Simulation summary

With PBE0, we obtain for anatase TiO2 (space group I4_1/amd) ((001) plane strained biaxially by -3%) a computed E_g (direct) of 5.078 eV. Measurements on unstrained TiO2 (anatase, I41/amd) find a smallest direct gap of 3.5 eV.
With DFT (PBEsol), we obtain for tetragonal La2AsPO8 (space group I-4) (+2% strain along [100], no Poisson relaxation) a computed E_g (direct) of 4.125 eV.
With HSE06 hybrid DFT, we obtain for tetragonal Ba2CuSi2O7 (space group P-42_1m) a mean atomic volume of 15.3 Å³/atom. In experiments on Ba2CuSi2O7 (P-421m), the volume is 15.19 Å³/atom (diffraction).
Calculations on cubic VGaF3 (space group Pm-3m) ((001) plane strained biaxially by +2%) with r2SCAN0 yield a maximum local spin moment of 2.428 μB, an elastic strain energy of 6.336 meV per atom and an average in-plane normal stress (+ tensile, − compressive) of 3.466 GPa.
Calculations on Mg2Zn3S2Se3 (space group Imm2) (+2% biaxial strain in the (010) plane, other dimensions held) with vdW-DF2 yield an electron band mass of 0.16 m_0.
With DFT (PBEsol), we obtain for Sn2Ge2SSeTe2 (space group R3m) a heat of formation of -0.25 eV atom⁻¹.
Calculations on cubic NpN (space group Fm-3m) with PET-OMat-S (machine-learned potential) yield a VRH shear modulus G of 63.41 GPa, a Young's modulus (Voigt–Reuss–Hill average) of 164.6 GPa, an elastic constant C11 of 268.4 GPa, an elastic constant C12 of 68.84 GPa, an elastic constant C44 of 46.43 GPa and a VRH Poisson's ratio of 0.297.
Calculations on monoclinic YCuSTe (space group P2_1/c) (strained +1.5% in shear between [010] and [100]) with DFT (PBEsol) yield an electron band mass of 0.32 m_0.